{"compound": "monoclinic Pb3Bi4O3", "space_group": "P21/m", "method": "a learned potential, on a structure that the potential relaxed and DFT didn't", "V_MLIP (MLIP-relaxed geometry, not DFT-relaxed) [A^3/atom]": 26.57, "formation energy from a machine-learning potential on its own relaxed structure without DFT relaxation [eV per atom]": -0.622, "machine-learned force field energy above the hull of competing phases (MLFF-optimised geometry, not optimised by DFT) [meV/atom]": 57}
{"compound": "tetragonal Li2TcRuP2", "space_group": "P-4m2", "method": "a learned potential, on a structure that the potential relaxed and DFT didn't", "V_MLIP (MLIP-relaxed geometry, not DFT-relaxed) [A^3/atom]": 15.16, "formation energy from a machine-learning potential on its own relaxed structure without DFT relaxation [eV per atom]": -0.590, "machine-learned force field energy above the hull of competing phases (MLFF-optimised geometry, not optimised by DFT) [meV/atom]": 85}
{"compound": "orthorhombic KIrB", "space_group": "Cmce", "method": "a learned potential, on a structure that the potential relaxed and DFT didn't", "V_MLIP (MLIP-relaxed geometry, not DFT-relaxed) [A^3/atom]": 20.80, "formation energy from a machine-learning potential on its own relaxed structure without DFT relaxation [eV per atom]": 0.142, "machine-learned force field energy above the hull of competing phases (MLFF-optimised geometry, not optimised by DFT) [meV/atom]": 286}
{"compound": "trigonal ScNiP8", "space_group": "P-31c", "method": "a learned potential, on a structure that the potential relaxed and DFT didn't", "V_MLIP (MLIP-relaxed geometry, not DFT-relaxed) [A^3/atom]": 16.13, "formation energy from a machine-learning potential on its own relaxed structure without DFT relaxation [eV per atom]": -0.447, "machine-learned force field energy above the hull of competing phases (MLFF-optimised geometry, not optimised by DFT) [meV/atom]": 11}
{"compound": "orthorhombic CsCuPdTe2", "space_group": "Fmmm", "method": "a learned potential, on a structure that the potential relaxed and DFT didn't", "V_MLIP (MLIP-relaxed geometry, not DFT-relaxed) [A^3/atom]": 32.77, "formation energy from a machine-learning potential on its own relaxed structure without DFT relaxation [eV per atom]": -0.509, "machine-learned force field energy above the hull of competing phases (MLFF-optimised geometry, not optimised by DFT) [meV/atom]": 127}
{"compound": "Mg2RhH2", "space_group": "I4/mmm", "method": "a learned potential, on a structure that the potential relaxed and DFT didn't", "V_MLIP (MLIP-relaxed geometry, not DFT-relaxed) [A^3/atom]": 11.01, "formation energy from a machine-learning potential on its own relaxed structure without DFT relaxation [eV per atom]": -0.101, "machine-learned force field energy above the hull of competing phases (MLFF-optimised geometry, not optimised by DFT) [meV/atom]": 277}
{"compound": "orthorhombic Cs3Pt3Ge2", "space_group": "Cmcm", "method": "a learned potential, on a structure that the potential relaxed and DFT didn't", "V_MLIP (MLIP-relaxed geometry, not DFT-relaxed) [A^3/atom]": 29.63, "formation energy from a machine-learning potential on its own relaxed structure without DFT relaxation [eV per atom]": -0.230, "machine-learned force field energy above the hull of competing phases (MLFF-optimised geometry, not optimised by DFT) [meV/atom]": 45}
{"compound": "cubic PtGa", "space_group": "P213", "method": "a learned potential, on a structure that the potential relaxed and DFT didn't", "V_MLIP (MLIP-relaxed geometry, not DFT-relaxed) [A^3/atom]": 14.62, "formation energy from a machine-learning potential on its own relaxed structure without DFT relaxation [eV per atom]": -0.710, "machine-learned force field energy above the hull of competing phases (MLFF-optimised geometry, not optimised by DFT) [meV/atom]": -80, "measured": "formation enthalpy = -114.6 kJ/mol (298 K, direct synthesis calorimetry)"}